Calculated properties

SrCu2As2 [I4/mmm] / r²SCAN / volume: 19.0 A^3/atom
As1 In4 N1 P2 [R3m] / PET-OMat-S (machine-learned potential) / volume: 24.5 A^3/atom
monoclinic NaOH / PBEsol / volume: 10.4 A^3/atom [experiment: volume 10.98 Å³/atom (diffraction)]
Al1 O3 Y1 [R-3c] / PET-OMat-S (machine-learned potential) / volume: 10.4 A^3/atom [experiment: Al1 O3 Y1 (P63/mmc): volume 12.34 Å³/atom (diffraction)]
B1 LuS / MACE-MPA-0 (machine-learned potential) / volume: 19.7 A^3/atom [experiment: volume 19.12 Å³/atom (diffraction)]
ordered Sn<sub>0.5</sub>Ge<sub>0.5</sub> [Pmma] / PET-OMat-S (machine-learned potential) / volume: 30.1 A^3/atom
Cd1 In1 Sc1 Se4 [P222] / PBE / volume: 30.5 A^3/atom
Al1 As3 In5 N1 P1 Sb1 [P1] / r²SCAN / volume: 25.4 A^3/atom
LiAg2Cu2Cl5 [Cm] / PBE / volume: 21.8 A^3/atom
Mo1 Si2 Ti1 [P2<sub>1</sub>/m] / PET-OMat-S (machine-learned potential) (remark: doubtful: it relaxed to a cell whose proportions differ from the given one's by over 8%) / volume: 14.5 A^3/atom
delta′-LiAl<sub>3</sub> [Pm-3m] / MACE-MPA-0 (machine-learned potential) / volume: 16.4 A^3/atom
Cl1 H2 Sc1 [P6/mmm] / PET-OMat-S (machine-learned potential) / volume: 13.6 A^3/atom